First-principles data

Compound; Space group; Theory; Result; measured
CrOCl; Pmmn; HSEsol; calculated band gap 3.27 eV; band gap 2.8 eV
KTP-type rubidium titanyl arsenate; -; r2SCAN+D4; "lattice constant a 13.236 Å; lattice constant b 6.680 Å; lattice constant c 10.728 Å"; a = 13.218, b = 6.65, c = 10.761 Å (10 K, diffraction, on the paper's own axes)
roquesite (copper indium sulfide); -; r2SCANh; formation energy -0.69 eV/atom; formation enthalpy -222 kJ/mol (give or take 0.034, from 902 to 1,110 K, by Knudsen-cell mass spectrometry)
YIG (YIG); -; rev-vdW-DF2; lattice constant a 12.331 Å; a = 12.376 Å
cubic BaTiO3; Pm-3m; B3LYP; bulk modulus 174 GPa; bulk modulus 200 GPa (cubic perovskite)
cubic thorium dioxide; Fm-3m, cubic; r2SCAN+D4; formation energy -4.25 eV/atom; formation enthalpy -1226.4 kJ/mol (fluorite, 298 K, combustion calorimetry)
hexagonal rhenium carbide Re2C; P63/mmc, hexagonal; HSEsol; volume 11.2 Å³/atom; -
skutterudite rhodium triarsenide; -; vdW-DF3-opt2; formation energy -0.41 eV/atom; -
CTGS (CTGS); -; HSE06+D3; calculated least direct gap 6.08 eV; -
B1 niobium carbide; -; DFT (r2SCAN); formation energy -0.64 eV/atom; formation enthalpy -134.9 kJ/mol (298 K)
ZnCr2O4; Fd-3m; B3LYP; volume 10.6 Å³/atom; volume 10.32 Å³/atom (298 K, diffraction)
CsSbSe2; P21/c; hybrid DFT (HSE06); calculated least direct gap 2.15 eV; -
BaMn2Sb2; I4/mmm; MS2; spin moment of Mn 3.98 μB; ordered moment 3.83 μB (tetragonal ThCr2Si2-type, single crystal, for Mn, 6 K, single-crystal neutron diffraction)
Ti3GeC2 MAX phase; -; rev-vdW-DF2; "isotropic shear modulus 133 GPa; isotropic Young's modulus 322 GPa; isotropic Poisson's ratio 0.207; elastic constant C11 365 GPa; elastic constant C12 95.5 GPa; elastic constant C13 98.0 GPa"; shear modulus 141 GPa (speed of sound), Young's modulus 343 GPa (312 MAX phase), Poisson's ratio 0.19 (300 K, ultrasonic pulse echo)
rhombohedral nickel subsulfide; -; r2SCAN+D3; net magnetic moment 0.00 μB/atom; -
monoclinic B11 Li6 O22 Rb5; C2, monoclinic; B3LYP; calculated band gap 6.21 eV; -